{"formula": "Pt₅Ag₄", "sg": "I4/mmm", "xc": "PBEsol", "density of electronic states g(E) within roughly 0.2 eV on either side of the Fermi level [states/eV per atom]": 0.648}
{"formula": "Ni₃Ag₂IrCu₉", "sg": "Cm", "xc": "PBEsol", "mean atomic volume [Å3/atom]": 12.2}
{"formula": "Zr₅Al₃C", "sg": "P6₃/mcm", "xc": "PET-OMAD-S (machine-learned potential)", "enthalpy of formation [eV/atom]": -0.54}
{"formula": "C6H14Fe2N4O4Te2", "sg": "P-1", "xc": "r2SCAN+D3(BJ)", "enthalpy of formation [eV/atom]": -0.19}
{"formula": "CuPdAu₇", "sg": "P312", "xc": "PET-OMAD-S (machine-learned potential)", "mean atomic volume [Å3/atom]": 16.1}
{"formula": "YHfPt₆", "sg": "P4/mmm", "xc": "PBEsol", "lowest zone-centre optic mode frequency (negative when imaginary) [cm⁻¹]": 92.24}
{"formula": "ScCu₄Sn", "sg": "F4̄3m", "xc": "r2SCAN", "calculated VBM–CBM gap [eV]": 0.00}
{"formula": "HfTiN", "sg": "P4/nmm", "xc": "PBEsol", "single-crystal elastic constant C33 [GPa]": 288.6, "single-crystal elastic constant C44 [GPa]": 121.5, "VRH Poisson's ratio": 0.254, "polycrystalline longitudinal sound velocity [km/s]": 6.003, "speed of sound (shear waves, polycrystal) [km/s]": 3.448, "θD^el [K]": 479.9}
{"formula": "LuTe", "sg": "P-6m2", "xc": "LDA", "mean atomic volume [Å3/atom]": 25.7, "measured": "LuTe (Fm-3m): volume = 26.48 Å³/atom (diffraction)"}
{"formula": "UO3", "sg": "Pm-3m", "xc": "HSE06", "mean atomic volume [Å3/atom]": 17.3, "measured": "volume = 17.82 Å³/atom (diffraction)"}
{"formula": "Rb₃TaSeTe₃", "sg": "R3m", "xc": "r2SCAN", "mass per unit volume [g cm⁻³]": 4.421, "mean NN distance [angstrom]": 2.847, "a-axis length [angstrom]": 12.63, "c lattice constant [angstrom]": 7.337, "mean bond length between the Ta site and its 4 nearest neighbours [angstrom]": 2.571}
{"formula": "Ti₃Mo₅", "sg": "P4/mmm", "xc": "vdW-DF-cx", "density of electronic states g(E) within roughly 0.2 eV on either side of the Fermi level [states/eV per atom]": 1.086}